Calculated properties

With AM05, we obtain for ordered Sr0.5Ca0.5O [R-3m] a calculated band gap of 3.29 eV.
Calculations on InNa3P2 [Ibam] with TASK yield a calculated band gap of 2.26 eV. Experiment gives InNa3P2 (P21/c) a band gap of 1.37 eV (powder, UV-Vis reflectance).